First-principles data

SCAN+rVV10 run on C4H6N4O4 (R-3, rhombohedral), pressurized to 6 GPa finished: calculated bandgap = 2.74 eV
PBEsol run on NaSc2BiO6 (R3) finished: a-axis lattice constant = 5.485 Å, cell length c = 14.67 Å, mass density = 5.446 g/cm^3, mean nearest-neighbour (NN) spacing = 2.091 Å
rVV10 run on naphthalene (C10H8) finished: V/N = 9.2 Å³ per atom; vs observed: volume = 9.51 Å³/atom (293 K, diffraction)
PET-OMat-S (machine-learned potential) run on Rb2Pt4SeS5 (Cm, monoclinic) finished: V/N = 25.7 Å³ per atom
r²SCAN run on ordered CdS0.6Se0.4 (Cm, monoclinic) finished: a-axis lattice constant = 14.03 Å, b-axis length = 4.233 Å, cell length c = 10.37 Å, mass density = 5.061 g/cm^3, mean nearest-neighbour (NN) spacing = 2.569 Å, angle β between the conventional lattice vectors a and c = 119.6 degrees
r²SCAN run on ordered Sn0.2Si0.8 (I41/amd, tetragonal) finished: Debye characteristic temperature from elastic data = 469.6 K
HSE06 run on MgHg2S3 (Cm, monoclinic), chemically ordered, Cm finished: calculated bandgap = 1.43 eV
PBEsol run on V2FePd5 (P-4m2), on the lattice of V2FeCu5 (remark: doubtful) finished: mean nearest-neighbour (NN) spacing = 2.452 Å, average Pd-site bond length (first coordination sphere) = 2.572 Å
PBEsol run on Nb2Ni2Zn3 (C2/m, monoclinic) finished: V/N = 13.8 Å³ per atom
HSE06 run on NaFeO3 (R-3, rhombohedral) finished: ΔH_f = -1.18 eV/atom
MACE-MPA-0 (machine-learned potential) run on Zn6SSe4Te (P3m1, trigonal) finished: bulk modulus = 55 GPa
HSE12 run on FeNi7B4 (Cmm2, orthorhombic), +4.5% [001]/[010] shear strain finished: calculated bandgap = 0.00 eV
GFN1-xTB (tight binding) run on InB3N4 (Amm2, orthorhombic), +0.75% biaxial strain parallel to (010) (remark: doubtful: it relaxed to a cell whose proportions differ from the given one's by over 8%) finished: energy relative to the unstrained structure = 1.967 meV/atom, average in-plane stress (tensile positive) = 3.397 GPa
vdW-DF2 run on AgInSe2 (P42/m, tetragonal), [100] axis strained uniaxially by -0.5% finished: hole effective mass (harmonic mean over directions) = 1.237 m₀
MACE-MPA-0 (machine-learned potential) run on BaLaN (P4/nmm, tetragonal) (remark: without LO-TO splitting) finished: ω_max(Γ) = 354 cm-1
PBEsol run on LaIr2AsSi (I4mm, tetragonal) (remark: without LO-TO splitting) finished: ω_max(Γ) = 380 cm-1
PBEsol run on BeZn3Te4 (I-42m, tetragonal) finished: a-axis lattice constant = 5.955 Å, cell length c = 11.89 Å, mass density = 5.636 g/cm^3, mean nearest-neighbour (NN) spacing = 2.513 Å
PBEsol run on MgZr2ScRu2 (I4mm, tetragonal) finished: V/N = 18.3 Å³ per atom
DD-r2SCANH run on C10H6Cl2N2S2 (P-1, triclinic), pressurized to 3 GPa finished: calculated direct band gap = 3.999 eV
PET-OMat-S+D3(BJ) (machine-learned potential) run on C5H5NO3S (P21/c) (remark: without LO-TO splitting) finished: ω_max(Γ) = 3203 cm-1
r2SCAN+D3(BJ) run on AgGaP2SeS5 (P1, triclinic) finished: V/N = 20.8 Å³ per atom
SevenNet-l3i5 (machine-learned potential) run on Ta5Sb (P2/m, monoclinic) (remark: doubtful: it relaxed to a cell whose proportions differ from the given one's by over 8%) finished: ΔH_f = 0.01 eV/atom
r2SCAN+rVV10 run on SnTe2 (P63mc, hexagonal) finished: V/N = 31.9 Å³ per atom
r²SCAN run on wolframite-type InVO4 (P2/c), +1.6% biaxial strain in the (001) plane (remark: doubtful) finished: conduction-band effective mass = 2.21 m₀